Compound  Symmetry  System  Functional  Mean atomic volume [Å³/atom]  lab value
PaPt3  P63/mmc  -  r2SCAN  18.0  -
Sr2Pt5Cu5  Pmmm  -  r2SCAN  17.0  -
HfZr$_{5}$C$_{5}$  C2/m  treated as non-magnetic  r2SCAN  14.2  -
YMgCo2Ni2  Imm2  -  r2SCAN  14.3  -
wolframite-type NiMoO$_{4}$  P2/c  -  r²SCAN+U  10.6  -
Pa$_{3}$Mn$_{2}$Al$_{3}$  C2/m  -  r2SCAN  19.2  -
InTeS  P2$_{1}$/c  -  r²SCAN+rVV10  32.1  -
NaBi$_{5}$O$_{8}$  P$\bar{1}$  -  HSE06  18.9  -
Bi2S3  Pnma  -  HSE06+D3  23.6  volume 25.11 Å³/atom (diffraction)
Ni2TmP2  I4/mmm  -  r2SCAN  13.6  -
PbSi$_{3}$  P$\bar{4}$m2  -  r²SCAN+rVV10  24.1  -
Pt$_{9}$Ag$_{17}$Sb  R3m  -  r2SCAN  16.6  -
Sn2Cu2Sm  P4/nmm  -  r2SCAN  20.6  -
Li$_{2}$Tl$_{2}$SnTe$_{4}$  Fmm2  -  r²SCAN+rVV10  30.3  -
Tm3N2  R-3m  -  r²SCAN+D4  17.0  -
Sr2Cu2CoO2S2  I4/mmm  -  r²SCAN+rVV10  15.3  volume 15.68 Å³/atom (diffraction)
SrZnIn$_{3}$  I4mm  -  r2SCAN  25.9  -
Fe$_{2}$Co$_{3}$  I4/mmm  -  OFR2  11.0  -
Ag2 Hg1 Se2 Sn1 Te2  P1  no spin  r²SCAN+rVV10  30.4  -
Sr$_{2}$PtAs$_{2}$  C2/m  -  r2SCAN  25.9  -
TlCuPS$_{3}$  P2$_{1}$/c  -  r2SCAN  22.7  -
TiRhGe  Ima2  -  r2SCAN  14.9  -
Rb3PbF6  P21/c  -  HSE06  21.9  -
Np$_{2}$NiIr$_{3}$  R$\bar{3}$m  -  r2SCAN  17.3  -
HgGaSbTe  Pmn2$_{1}$  -  r²SCAN+rVV10  31.2  -
Sm$_{3}$Pd$_{7}$Ga$_{4}$  Immm  -  r2SCAN  18.4  -
LiHf2N3  Immm  -  r2SCAN  11.3  -
MnSeO4  Pnma  -  r²SCAN+U+rVV10  13.3  volume 13.39 Å³/atom (diffraction)
CO$_{2}$-I  -  -  r²SCAN+rVV10  13.4  volume 14.82 Å³/atom (150 K, diffraction)
griceite (LiF)  -  -  r²SCAN+rVV10  7.8  volume 8.17 Å³/atom (diffraction)
BaTi$_{5}$O$_{11}$  P2$_{1}$/c  -  r2SCAN  11.9  volume 11.77 Å³/atom (diffraction)
beta-TeO$_{3}$  -  -  r²SCAN+rVV10  11.3  volume 11.35 Å³/atom (diffraction)